Computed values

- 2H-SnS2 [P-3m1]: GW (G0W0 from PBE) calculated lowest direct bandgap 2.586 eV; vs experimental value: smallest direct gap 2.88 eV (CdI2 type, single crystal, forbidden direct transitions, optical absorption)
- orthorhombic ordered In0.5Ga0.25Al0.25Sb [Pmm2], +1% biaxial strain in the (001) plane: GGA-PBEsol (remark: doubtful: the gap is so narrow that the bands may be crossed or inverted) calculated lowest direct bandgap 0.031 eV
- cubic perovskite SrHfO3, at 2 GPa: GW (G0W0 from PBE) calculated lowest direct bandgap 5.839 eV; vs experimental value: SrHfO3 (Pnma): band gap 6.1 eV (film, spectroscopic ellipsometry)
- In2Ga2SSe3 [P3m1]: optB88-vdW calculated lowest direct bandgap 0.311 eV
- trigonal CdGe2Br6 [P-3m1]: LDA calculated lowest direct bandgap 2.095 eV
- wurtzite GaAs [P63mc], +2.4% uniaxial strain along [0001]: GW (G0W0 from PBE) calculated lowest direct bandgap 0.696 eV; vs experimental value: unstrained GaAs (zincblende, F-43m): band gap 1.4 eV
- InAlN2 [I-42d]: HSE06@PBE calculated lowest direct bandgap 2.505 eV; vs experimental value: Al0.5In0.5N (alloy, wurtzite, P63mc): optical gap 2.56 eV (film, sputtered on sapphire, degenerate n-type 10^20-10^21 cm-3, Burstein-Moss shifted)
- hexagonal ordered InSe0.5S0.5 [P-6m2]: PBE0@PBE calculated lowest direct bandgap 1.933 eV
- cubic ordered Mg0.5Zn0.5Al2O4 [F-43m]: optB88-vdW calculated lowest direct bandgap 4.715 eV
- GaAlN2 [P3m1], at 7.5 GPa: WC calculated lowest direct bandgap 3.074 eV
- CsCl-type CsI, -2.4% biaxial strain in the (110) plane: HSE06@PBE calculated lowest direct bandgap 4.686 eV; vs experimental value: unstrained CsI (Pm-3m): band gap 6.2 eV
- orthorhombic KLaSn2O6 [Amm2], on the lattice of KLaTi2O6: HSEsol calculated lowest direct bandgap 5.525 eV